Simulation summary

Within HSE, CsRb3As4H4 in P1 is found to have a cell volume per atom of 27.9 Å3/atom.
Within HSEsol, ordered Hf0.25Zr0.75C in #139 is found to have a cell volume per atom of 12.6 Å3/atom.
Ni2TiHfGe4 in #99 was studied in r²SCAN, where its cell volume per atom equals 15.1 Å3/atom.
M-YTaO4 in C2/c (+3% uniaxial strain along [100], other dimensions held) was studied in r²SCAN, where its lowest zone-centre optic mode frequency (negative when imaginary) equals 101.3 cm-1.
Within HSE12s+SOC, Ga2Ag2CaSr in #164 is found to have a cell volume per atom of 24.7 Å3/atom.
Within r2SCAN+SOC, Bi2Ru3Ti2 in #160 is found to have a directional harmonic mean hole mass ⟨1/mh*⟩⁻¹ of 0.528 m₀.
Within GGA-PBEsol, ZrS2 in #227 is found to have a lowest zone-centre optic mode frequency (negative when imaginary) of 59.14 cm-1, a directionally averaged lattice thermal conductivity κL at room temperature of 4.894 W m⁻¹ K⁻¹ and a κl,avg (300 K, no isotope scattering) of 4.947 W m⁻¹ K⁻¹. Experiment gives ZrS2 (P-3m1) a thermal conductivity of 2.22 W/(m K).
Within rVV10, Y5C in #166 is found to have a lowest zone-centre optic mode frequency (negative when imaginary) of 29.62 cm-1.
Within GGA-PBEsol, Mo3Co in #71 is found to have a lowest zone-centre optic mode frequency (negative when imaginary) of 124.5 cm-1.
Within HSE, Si4Ge2SnC in Cm is found to have a theoretical band-gap energy of 0.00 eV.
Within PET-OMat-S (machine-learned potential), ZnHg3CdS5 in #160 (P = 2 GPa) is found to have a cell volume per atom of 24.5 Å3/atom.
AlHg2CuSe4 in #121 was studied in PET-OMat-S (machine-learned potential), where its elastic tensor component C44 equals 27.52 GPa, its Poisson's ratio νH in the Hill approximation equals 0.331, its longitudinal wave velocity of the polycrystalline aggregate equals 3.454 km s⁻¹, its shear sound speed (polycrystalline) equals 1.735 km s⁻¹ and its Debye temperature from elastic constants equals 195.1 K.
Within DFT-LDA, Y2Ba3S6 in #139 is found to have a cell volume per atom of 28.4 Å3/atom.
ZnAgAu2Sc2Mg2 in #115 was studied in PET-MAD-S 1.6 (machine-learned potential), where its cell volume per atom equals 18.5 Å3/atom.
Within PET-OMAD-S (machine-learned potential), Cd2MgSTe2 in #8 is found to have a bulk elastic modulus of 43 GPa.
Within HSE, GaCdSbSe in #160 is found to have a theoretical band-gap energy of 0.87 eV.
NaCl-type InTe ((111) plane strained biaxially by -1.2%) was studied in rSCAN, where its density of states within about 0.2 eV of the Fermi energy equals 0.472 states/eV per atom, its Fermi-surface average of vF equals 9.613 10⁵ m/s, its E_strained − E_unstrained equals 1.734 meV/atom and its average in-plane stress (σxx + σyy)/2 (tensile > 0) equals -0.777 GPa.
GaInMg2Ba in #42 was studied in r2SCAN+SOC, where its density of states within about 0.4 eV of the Fermi energy equals 0.514 states/eV per atom.
Within GGA-PBEsol, Sc3YC2Se2 in #156 (at the lattice parameters of YSc3C2S2) is found to have a ⟨dNN⟩ of 2.418 Å and a mean distance between the selenium site and the 6 closest atoms of 2.704 Å.
Cu4AgZr in #216 was studied in HSE, where its formation enthalpy equals -0.13 eV/atom.
ordered Mg0.8Hg0.2Te in #160 was studied in MACE-MPA-0 (machine-learned potential) (remark: without LO-TO splitting), where its highest optical phonon frequency at Γ equals 251 cm-1.
Within r²SCAN, PdSr3Ba2 in #71 is found to have a density of states within about 0.2 eV of the Fermi energy of 0.899 states/eV per atom.
Within GGA-PBEsol, Al2InP3 in #44 (at the lattice parameters of InAl2As3) is found to have an electron effective mass of 0.11 m₀.
Within PET-OMat-S (machine-learned potential), Zn3PbSSe3 in #8 is found to have a lowest zone-centre optic mode frequency (negative when imaginary) of 30.34 cm-1.
Within r2SCAN+D3(BJ), TiZrGeS6 in #156 (remark: without LO-TO splitting) is found to have a highest optical phonon frequency at Γ of 394 cm-1.
Within SevenNet-0 (machine-learned potential), Cu3Li in #221 (sheared by +2.4% between the [110] and [001] axes) is found to have a lowest zone-centre optic mode frequency (negative when imaginary) of 166.7 cm-1.
Ni4VNb3 in #107 was studied in DFT-LDA, where its theoretical band-gap energy equals 0.00 eV.
Within r2SCAN+SOC, Ga2In2PAs3 in #25 is found to have a formation enthalpy of -0.40 eV/atom.
Within r²SCAN, Zn7S3Te4 in Imm2 (+3% shear strain between [001] and [100]) is found to have an E_strained − E_unstrained of 2.620 meV/atom and a shear stress of 1.144 GPa.
Mg2Cd2SSe3 in #156 was studied in r²SCAN, where its theoretical lowest direct bandgap equals 1.815 eV.
Within B1WC, CaAgAs in F-43m is found to have a cell volume per atom of 22.5 Å3/atom. In experiments on CaAgAs (P-62m), the volume is 21.32 Å³/atom (diffraction).
CuLaMgP2 in #156 ((11-20) plane strained biaxially by -0.8%) was studied in GGA-PBEsol (remark: doubtful), where its static dielectric constant equals 21.5.